{"compound": "ZnTe", "space_group": "P6422", "system": "-3% biaxial strain in the (10-10) plane", "method": "PBEsol", "average electron effective mass [m0]": 0.05, "experiment": "unstrained ZnTe (F-43m): electron mass = 0.13 m_e"}
{"compound": "NaP3O4Br2", "space_group": "Amm2", "method": "HSE06", "average electron effective mass [m0]": 0.40}
{"compound": "Cs4Au2AsP", "space_group": "Amm2", "system": "-2.4% uniaxial strain along [100]", "method": "PBEsol", "average electron effective mass [m0]": 0.35}
{"compound": "Ag3SO4F", "space_group": "P-43m", "system": "-3.6% biaxial strain parallel to (001), zero out-of-plane strain", "method": "PBEsol", "average electron effective mass [m0]": 0.41}
{"compound": "AlMgNO", "space_group": "Pmc21", "method": "HSE06", "average electron effective mass [m0]": 0.31}
{"compound": "Sb2Si3S9", "space_group": "P63/m", "system": "(0001) plane strained biaxially by +2%", "method": "rev-vdW-DF2", "average electron effective mass [m0]": 0.84}
{"compound": "Te2Se", "space_group": "P63mc", "system": "uniaxially strained by -1.5% along [0001]", "method": "LDA", "average electron effective mass [m0]": 0.11}
{"compound": "Rb2NiBrCl2I", "space_group": "Amm2", "system": "on the lattice of Rb2PdBrCl2I", "method": "HSE06", "average electron effective mass [m0]": 1.11}
{"compound": "2H-CuYO2", "space_group": "P63/mmc", "system": "(10-10) plane strained biaxially by -1.2%", "method": "PBEsol", "average electron effective mass [m0]": 0.71}
{"compound": "c-Hf3N4", "system": "uniaxially strained by +2.4% along [111]", "method": "HSE06", "average electron effective mass [m0]": 0.39}
{"compound": "α-B", "space_group": "R-3m", "system": "uniaxially strained by -1.6% along [11-20]", "method": "r2SCAN", "average electron effective mass [m0]": 0.63, "experiment": "unstrained B (β-rhombohedral, R-3m): electron mass = 4.5 m_e"}
{"compound": "ordered Rb1.5K0.5ZnPb", "space_group": "Pm", "system": "(001) plane strained biaxially by -0.75%", "method": "r2SCAN", "remark": "doubtful", "average electron effective mass [m0]": 0.33}